DFT results

When Li2PbSe2 (lithium lead selenide) (space group P-3m1, trigonal) is calculated with r2SCAN, the volume is 22.9 Å³/atom. When B2 YMg (space group Pm-3m, cubic) is calculated with r2SCAN, the volume is 27.8 Å³/atom. In experiments on it, the volume is 27.37 Å³/atom (diffraction). We ran r2SCAN on RaHfN2 (radium hafnium nitride) (space group P4/nmm, tetragonal) and found that its volume is 18.8 Å³/atom. When BaPb2Sb (barium lead antimonide) (space group P4/mmm, tetragonal) is calculated with r2SCAN+rVV10, the volume is 32.0 Å³/atom. We ran r2SCAN+rVV10 on calcium tungstate (space group I41/amd, tetragonal) and found that its volume is 14.8 Å³/atom. Experiment gives CaWO4 (I41/a) a volume of 13.03 Å³/atom (diffraction). We ran r2SCAN+rVV10 on Lu2NiSn6 (space group Cmmm) and found that its volume is 23.2 Å³/atom. In experiments on it, the volume is 23.24 Å³/atom (diffraction). We ran PBEsol on KYPt2Sb2 (space group P63/mmc) and found that its volume is 25.4 Å³/atom. When Zr3Nb2Si3C (space group P63/mcm, hexagonal) is calculated with r2SCAN, the volume is 16.1 Å³/atom. When intermetallic Ti3Ru2Ir (space group P-3m1, trigonal) is calculated with r2SCAN, the volume is 14.5 Å³/atom. When KH2SI (space group Pmma) is calculated with rev-vdW-DF2, the volume is 29.5 Å³/atom. We ran r2SCAN on Hf3Zr3TcSb2 (hafnium zirconium technetium antimonide) (space group P-62m, hexagonal) and found that its volume is 21.5 Å³/atom. When ilmenite-type NiMnO3 is calculated with r2SCAN+rVV10, the volume is 9.2 Å³/atom. We ran r2SCAN on intermetallic Th2RhAu (space group P21/m, monoclinic) and found that its volume is 25.0 Å³/atom. We ran r2SCAN on LiPdH2 (lithium palladium hydride) (space group R-3m, rhombohedral) and found that its volume is 8.9 Å³/atom. We ran r2SCAN on LuZrS2 (lutetium zirconium sulfide) (space group R-3m, rhombohedral) and found that its volume is 18.6 Å³/atom. When gallium phosphate (space group I-4, tetragonal) is calculated with r2SCAN+rVV10, the volume is 14.3 Å³/atom. Experiment gives GaPO4 (P3121) a volume of 12.60 Å³/atom (173 K, diffraction). We ran PBE on intermetallic TiRhZn (space group P4/mmm, tetragonal) and found that its volume is 14.8 Å³/atom. When Li5VO2F4 (space group C2/m, monoclinic) is calculated with r2SCAN+U, the volume is 8.3 Å³/atom. We ran r2SCAN on Ge2(OH)3F (space group P31m) and found that its volume is 12.5 Å³/atom. When HfRh6Si3P (space group P-6m2) is calculated with r2SCAN, the volume is 13.9 Å³/atom. When Pd2Cu2Zn3Sn2 (space group R-3m) is calculated with PBEsol, the volume is 15.9 Å³/atom. When K2SrCl4 (space group I-42d) is calculated with r2SCAN+rVV10, the volume is 26.7 Å³/atom. We ran r2SCAN on ZrTcSb (space group Pnma) and found that its volume is 19.6 Å³/atom. We ran r2SCAN+rVV10 on MgTlSb (magnesium thallium antimonide) (space group Pnma, orthorhombic) and found that its volume is 28.2 Å³/atom. When IrAsS (space group Pca21, orthorhombic) is calculated with r2SCAN+rVV10, the volume is 16.2 Å³/atom. When LiBiF4 (space group I41/a) is calculated with r2SCAN, the volume is 13.0 Å³/atom. In the lab, it shows a volume of 13.25 Å³/atom (diffraction). We ran r2SCAN+rVV10 on dimanganese arsenide (space group P4/nmm, tetragonal) and found that its volume is 15.1 Å³/atom. Measurements on Mn2As (P4/nmm) find a volume of 14.86 Å³/atom (diffraction). When Sn2OBrF (space group C2/m, monoclinic) is calculated with rev-vdW-DF2, the volume is 24.1 Å³/atom. We ran r2SCAN+rVV10 on PbReO4I (space group Pmn21, orthorhombic) and found that its volume is 19.1 Å³/atom. We ran r2SCAN on RbBeNbO4 (rubidium beryllium niobium oxide) (space group P21, monoclinic) and found that its volume is 15.3 Å³/atom. We ran r2SCAN on Na2SiTe4 (space group P-1, triclinic) and found that its volume is 36.8 Å³/atom. We ran r2SCAN on ThAl2Ge2 (thorium aluminum germanide) (space group P-3m1, trigonal) and found that its volume is 21.8 Å³/atom.